Computed values

PBE gives N6 Nb1 Ta5 (Cm, No. 8) (-1% uniaxial strain along [010]) a V/N of 11.5 A^3/atom.
PBEsol predicts that ordered Hf<sub>0.25</sub>Ti<sub>0.75</sub> (Imm2, No. 44) has a V/N of 18.0 A^3/atom.
SevenNet-0+D3(BJ) (machine-learned potential) predicts that Hf1 O8 Ti1 Zr2 (I-42m, No. 121) has a V/N of 11.0 A^3/atom.
HSE06 predicts that Cu2 In1 O4 Sc1 (P-3m1, No. 164) (+3% biaxial strain in the (0001) plane, other dimensions held) has a calculated E<sub>gap</sub> of 1.89 eV.
PBE predicts that Ge1 Mo1 Si5 W2 (Cm, No. 8) (-2% uniaxial strain along [010]) has a lattice parameter a of 12.18 Å, a b-axis lattice constant of 4.500 Å, a unit-cell edge length c of 4.597 Å, a density of 9.082 g/cm³, an average nearest-neighbor distance of 2.601 Å and a shortest Mo–neighbor distance in the first coordination shell of 2.595 Å.
PBE predicts that Mg1 O4 Sr3 (P4/mmm, No. 123) (on the lattice of Ca3MgO4) has a calculated E<sub>gap</sub> of 2.64 eV.
PBE+D2 gives Al2 As3 Ga3 Sb2 (I-4m2, No. 119) (at 6 GPa) a calculated direct gap E<sub>g</sub>,dir of 0.476 eV.
r2SCAN+D3(BJ) predicts that Cr1 O3 (Ama2, No. 40) (+3% uniaxial strain along [100]) (remark: doubtful) has a directional harmonic mean hole mass ⟨1/m<sub>h</sub>*⟩⁻¹ of 2.120 mₑ.
SevenNet-0 (machine-learned potential) predicts that In1 O6 Tl1 Zr2 (Amm2, No. 38) (remark: without LO-TO splitting) has a highest Γ-point phonon frequency of 765 1/cm.
r2SCANh gives B1 Br1 N2 Sr2 (R-3m, No. 166) (-3% biaxial strain in the (0001) plane) a calculated E<sub>gap</sub> of 3.83 eV.
PBEsol gives B12 C2 Ge1 (Cm, No. 8) (+2.4% uniaxial strain along [001], other dimensions held) an average nearest-neighbor distance of 1.671 Å, a shortest Ge–neighbor distance in the first coordination shell of 2.026 Å and a largest Ge–ligand distance in the first coordination shell of 2.134 Å.
LDA predicts that S2 W1 (P6<sub>3</sub>/mmc, No. 194) (-1.2% biaxial strain in the (0001) plane) has a lowest ω<sub>opt</sub>(Γ) (< 0 if imaginary) of 31.20 1/cm.
In experiments on unstrained InN (zincblende, F-43m), the band gap is 0.61 eV (direct). HSEsol gives InN (F-43m) (+2% uniaxial strain along [111]) a calculated E<sub>gap</sub> of 0.26 eV.
LDA (VWN) gives LiAuSb (F-43m) a DOS near E<sub>F</sub> (about ±0.4 eV) of 0.424 states/eV per atom.
WC predicts that Ca1 Cu1 O1 Se1 (Cmcm, No. 63) has a DOS near E<sub>F</sub> (about ±0.2 eV) of 0.401 states/eV per atom.
PBE+U gives Ba4Co2In2O9 (Fmmm) a V/N of 17.1 A^3/atom.
PBEsol gives ordered Hf<sub>0.25</sub>Zr<sub>0.75</sub>N (P-3m1, No. 164) a DOS near E<sub>F</sub> (about ±0.4 eV) of 0.259 states/eV per atom.
r²SCAN gives C6 Nb1 Si5 (P3m1, No. 156) (+1.6% biaxial strain in the (0001) plane) a DOS near E<sub>F</sub> (about ±0.4 eV) of 0.176 states/eV per atom, a strain energy of 9.658 meV atom⁻¹ and a mean in-plane stress σ<sub>∥</sub> (positive = tensile) of 8.354 GPa.
As measured, HfO2 (phase not stated) has a band gap of 5.8 eV. GW (G0W0 from PBE) predicts that HfO2 (P42/nmc) has a calculated E<sub>gap</sub> of 6.34 eV.
r²SCAN predicts that TiCo2Hg (Fm-3m) has a V/N of 13.6 A^3/atom.
r²SCAN predicts that Pd2 Si4 Ti1 Zr1 (Pm, No. 6) (+1% biaxial strain in the (100) plane) has a largest Ti–ligand distance in the first coordination shell of 2.742 Å and an ε<sub>zz</sub> (z normal to the (100) plane) of -1.099 %.
PBE0 gives Ge1 O8 Si1 Sn1 Ti1 (I-4m2, No. 119) (at 10 GPa) a calculated E<sub>gap</sub> of 4.31 eV.
As measured, Na2 O3 Zn2 (P21/c) has a volume of 12.91 Å³/atom (diffraction). PBEsol predicts that Na2 O3 Zn2 (P2<sub>1</sub>/c, No. 14) has a V/N of 12.8 A^3/atom.
LDA gives Mo1 S1 Se1 Te2 V1 (P3m1, No. 156) (at 1 GPa) a net spin moment of 0.11 μB/atom.
PBE gives ordered Sn<sub>1.5</sub>Ge<sub>0.5</sub>C (I-4m2, No. 119) (-1% uniaxial strain along [110]) a V/N of 20.8 A^3/atom.
WC predicts that Co2 Ni2 Pd1 Pt3 (P4mm, No. 99) (remark: doubtful: it includes the strain energy of another functional's geometry) has a formation enthalpy of -0.04 eV atom⁻¹.
HSE06 predicts that WMoTe4 (P-6m2) has a calculated E<sub>gap</sub> of 1.11 eV.
PBEsol gives a two-dimensional (2D) nanosheet of Ga1 In2 Se4 (+3% biaxial strain in its plane) (remark: doubtful) a vacuum work function of 4.20 eV.
PBE gives Mg2Hg3STe4 (Cm) a calculated direct gap E<sub>g</sub>,dir of 0.229 eV.
PET-OMAD-S (machine-learned potential) predicts that C1 Si9 (Cm, No. 8) has a V/N of 17.6 A^3/atom.
r²SCAN predicts that a two-dimensional (2D) nanosheet of Ta1 Te2 has a lowest ω<sub>opt</sub>(Γ) (< 0 if imaginary) of 97.99 1/cm.
PBE gives Ir1 Pd1 Ru2 Si2 (P-6m2, No. 187) (on the lattice of Ru2PdNiSi2) an average nearest-neighbor distance of 2.462 Å and an average Ir-site bond length (3 nearest neighbors) of 2.341 Å.